Compound, Symmetry, measured, Theory, Remark, Mn spin moment [μ_B]
MnSn2, I4/mcm, "ordered moment 2.33 μB (for Mn, neutron diffraction)", DFT-PBEsol, -, 2.21
CuMnO2, C2/m, "ordered moment 3.03 μB (for Mn, roughly, at 4 K, by neutron diffraction, on a powder)", revTPSS, -, 3.14
cubic perovskite TlMnCl3, Pm-3m, "TlMnCl3 (phase not stated): ordered moment 4.7 μB (for Mn, 77 K)", vdW-DF3-opt2, -, 4.19
MnBr2, P-3m1, "ordered moment 5 μB (trigonal, for Mn, 1.35 K)", BEEF-vdW, -, 4.48
perovskite RbMnF3, -, -, DFT-r2SCAN, -, 4.22
perovskite TbMnO3, -, "ordered moment 3.95 μB (for Mn, the largest moment in an elliptical cycloid, at 12 K, by neutron diffraction, on a powder)", B3LYP, 4f moments left out, 3.25
BiMn2O5, Pbam, -, DFT-PBE, -, 3.00
galaxite (MnAl2O4), -, "ordered moment 3.58 μB (spinel, for Mn, 4.2 K, tetrahedral site, inversion 0.042, not corrected for inversion, neutron diffraction)", SCAN, -, 3.94
hexagonal MnPtGa, P6_3/mmc, -, vdW-DF2, -, 3.76
La4Cu6MnS10, P-1, -, DFT-HSE06, -, 4.44
MnGeO3, Pbca, "ordered moment 4.37 μB (orthopyroxene (enstatite type), for Mn, 1.1 K, first Mn sublattice, neutron diffraction)", r2SCAN+D3, D3 may have made this false, 4.14
MnIrSn, F-43m, -, revPBE, -, 3.61